First-principles data

* tetragonal Au$_2$BeSiTe$_4$ (space group I$\bar{4}$2m): mBEEF cell volume per atom 27.0 Å³ per atom
* WTaS$_2$Se$_2$, 2D sheet: HSE DOS within ~0.2 eV of E$_F$ 0.286 states/eV per atom
* monoclinic Cu$_7$Pt$_5$ (space group Cm), under biaxial strain of -3% in the (001) plane: MEAM (force field) E$_{strain}$ 12.55 meV/atom, ⟨σ$_∥$⟩ (tension positive) -5.426 GPa
* rhombohedral As, +4.5% [11$\bar{2}$0] uniaxial strain: rVV10 DOS within ~0.2 eV of E$_F$ 0.112 states/eV per atom, E$_{strain}$ 10.94 meV/atom, σ (uniaxial, tension positive) 3.415 GPa
* orthorhombic In$_5$Ir$_2$Ba (space group Immm): MACE-MPA-0 (machine-learned potential) (remark: without LO-TO splitting) highest Γ-point phonon frequency 221 cm⁻¹
* CrIn2Se2S2 (space group Imma), no spin: vdW-DF2 (remark: doubtful: it includes the strain energy of another functional's geometry) energy referenced to the state obtained from a ferromagnetic (FM) initial guess 1187 meV per Cr atom
* orthorhombic GaLaCaGe (space group Amm2): GGA-PBEsol (remark: without LO-TO splitting) highest Γ-point phonon frequency 201 cm⁻¹
* tetragonal RuNbN (space group P4/nmm): r²SCAN C$_{33}$ 453.1 GPa, C$_{44}$ 133.7 GPa, ν$_H$ 0.277, polycrystalline longitudinal elastic wave velocity v$_l$ 7.273 km s⁻¹, transverse elastic wave velocity in the polycrystal 4.041 km s⁻¹, θ$_D$^el 585.6 K
* Ag2CdSiSeTe3 (space group Aem2), Cm order with 42% unlike pairs: r²SCAN effective mass of electrons 0.09 m0
* trigonal PbV$_6$Ta$_4$Si (space group P$\bar{3}$m1): r²SCAN density 11.27 g/cm3, nearest-neighbor distance averaged over all atoms 2.606 Å, length of lattice vector a 5.020 Å, lattice parameter c 8.541 Å, mean Pb-site bond distance (CN = 12) 2.830 Å
* tetragonal ZnMgO$_2$ (space group I$\bar{4}$2d), under biaxial strain of +1.5% in the (001) plane: GGA-PBEsol hole effective mass m$_h$* harmonically averaged over directions 0.903 m0, E$_{strain}$ 1.483 meV/atom, ⟨σ$_∥$⟩ (tension positive) 1.350 GPa
* orthorhombic Ti$_2$CaSrO$_6$ (space group Pmn2$_1$): r²SCAN cell volume per atom 11.6 Å³ per atom
* NaCuS (space group Cmcm): r²SCAN effective mass of electrons 0.17 m0
* KBiSn2O6 (space group R3): HSE cell volume per atom 13.5 Å³ per atom
* tetragonal FeMnNbSc (space group P4$_2$/mmc), under biaxial strain of +3% in the (001) plane: GGA-PBEsol length of lattice vector a 4.442 Å, lattice parameter c 5.952 Å, density 7.030 g/cm3, nearest-neighbor distance averaged over all atoms 2.674 Å, minimum first-shell distance around Mn 2.674 Å, longest Mn bond length in the first coordination shell 2.674 Å
* tetragonal Ga$_2$Pd$_9$Ta (space group I4/mmm), I4/mmm-ordered, unlike-pair fraction 56%: r²SCAN heat of formation -0.52 eV per atom
* triclinic C$_{17}$H$_{10}$FN$_3$O$_2$ (space group P$\bar{1}$): rVV10 length of lattice vector a 5.642 Å, b 7.345 Å, lattice parameter c 15.70 Å, density 1.599 g/cm3, nearest-neighbor distance averaged over all atoms 1.190 Å, minimum first-shell distance around F 1.380 Å [lab value: a = 5.803, b = 7.565, c = 15.752 Å (single crystal, 293 K, single-crystal X-ray diffraction, on the paper's own axes)]
* orthorhombic VLaSrO$_4$ (space group Cmmm): GGA-PBEsol cell volume per atom 13.1 Å³ per atom
* monoclinic NiGe$_2$F$_6$ (space group C2/m): evGW0@r²SCAN calculated energy gap 7.05 eV
* triclinic Cd$_2$AuAg$_3$O$_8$ (space group P$\bar{1}$): GGA-PBEsol calculated energy gap 0.91 eV
* monoclinic TeSO$_4$ (space group C2/c), under 8 GPa pressure: rev-vdW-DF2 cell volume per atom 13.5 Å³ per atom
* tetragonal LaBaS$_2$Br (space group P4/nmm): PET-MAD-S 1.6 (machine-learned potential) lowest zone-centre optic mode frequency (negative when imaginary) 33.52 cm⁻¹
* β-GaCo, (111) in-plane biaxial strain of +1.5%, no out-of-plane cell relaxation: r²SCAN nearest-neighbor distance averaged over all atoms 2.463 Å, minimum first-shell distance around Ga 2.463 Å, longest Ga bond length in the first coordination shell 2.496 Å
* tetragonal Mn$_2$CaP$_2$ (space group I4/mmm), under biaxial strain of +0.5% in the (001) plane: DFT-LDA DOS within ~0.2 eV of E$_F$ 0.790 states/eV per atom, spin polarisation in the vicinity of the Fermi level -26.62 %, largest on-site spin moment 0.849 μ_B [lab value: Mn2CaP2 (P-3m1): ordered moment 4.2 μB (for Mn, give or take 0.5, at a low temperature, by neutron diffraction, on a single crystal)]
* A15 AlV$_3$, under biaxial strain of +0.5% in the (001) plane: r²SCAN density 5.474 g/cm3, nearest-neighbor distance averaged over all atoms 2.418 Å, minimum first-shell distance around V 2.325 Å, longest V bond length in the first coordination shell 2.953 Å, out-of-plane strain ε$_⊥$ for the (001) orientation -1.477 %
* orthorhombic Co$_2$C (space group Pnnm), -1.6% [001] uniaxial strain: DFT-LDA DOS within ~0.2 eV of E$_F$ 0.959 states/eV per atom
* monoclinic Al$_8$Ni$_4$AgCo (space group P2/m): GGA-PBEsol DOS within ~0.4 eV of E$_F$ 0.345 states/eV per atom
* triclinic C$_{10}$H$_{14}$O$_4$Pt (space group P$\bar{1}$), under 4 GPa pressure: HSE06+D3 calculated minimum vertical band gap 3.464 eV
* triclinic AuPbF$_5$ (space group P$\bar{1}$): PBE0+SOC calculated energy gap 3.08 eV
* cubic FeRb$_3$H$_6$ (space group Fm$\bar{3}$m): BLYP heat of formation -0.12 eV per atom
* monoclinic Ni$_5$CuAg$_2$Ru$_4$ (space group Cm), Cm-ordered, unlike-pair fraction 33%: PBEsol+DMFT maximum dynamically screened moment of a d shell in the paramagnetic state 0.560 μ_B, highest instantaneous on-site magnetic moment of the d electrons 1.637 μ_B, quasiparticle mass renormalisation 1.658
* trigonal C$_6$H$_{16}$ClN (space group P31c), under 2 GPa pressure: HSE06+BSE E$_b$ (lowest direct exciton) 1.435 eV, spectral position of the lowest-energy bright exciton 6.446 eV, RI at 589 nm (incl. excitons) 1.734